Calculated properties

Formula  Symmetry  Case  measured  Theory  Result
Lu4MgAl6O16  C2/m, no. 12  -  -  DFT-r2SCAN  density 5.83 g/cm³; energy above competing phases 80 meV/atom; cohesive energy 6.63 eV/atom
NbMo7Ge4Si12  P4/mmm  -  -  DFT-r2SCAN  bulk modulus 203 GPa
Hf3CO4  Pnma  -  -  DFT-r2SCAN  net magnetic moment 0.00 μB per atom
CsYCdSe3  Cmcm  (010) surface, another cut  -  r2SCAN+rVV10  surface energy 0.39 J/m²
Tl2Ti2O7  Fd-3m, no. 227  -  -  r2SCAN+U  volume 11.9 Å³ per atom
Gd2O2(CO3)  Cmcm  -  -  PBEsol ΔSCF, scaled to measurement  estimated energy of Ce³⁺'s lowest 4f-5d absorption 3.28 eV
cesium titanium trichloride (CsTiCl3)  C2/m, no. 12  -  -  r2SCAN+U  volume 29.1 Å³ per atom
Sc2OsSi  F-43m, no. 216  -  -  r2SCAN+rVV10  shear modulus 31 GPa; Young's modulus 87 GPa
Ti2Mo2C3As2  P-3m1, no. 164  -  -  DFT-r2SCAN  net magnetic moment 0.00 μB per atom
LiY(CN2)2  Pbcn, no. 60  -  -  DFT-HSE06  computed least direct gap 4.78 eV; computed band gap with spin-orbit coupling 4.68 eV
W3FeB3  Cmcm, no. 63  (130) slab  -  DFT-r2SCAN  work function 4.89 eV
R-Nb2O5  C2/m  -  Nb2O5 (phase not stated): band gap = 3.4 eV (approximate)  r2SCAN+rVV10  computed band gap 2.69 eV
TlTi2CO2  P63/mmc  -  -  DFT-r2SCAN  formation energy -1.86 eV per atom
KCuSe  P63/mmc, no. 194  -  -  DFT-HSE06  net magnetic moment 0.00 μB per atom
KHTe2O6F2  P-1, no. 2  -  -  r2SCAN+rVV10  formation energy -1.47 eV per atom
BaSc10In8Hf2Se24  R-3m, no. 166  NSP calculation  -  r2SCAN+rVV10  computed band gap 0.68 eV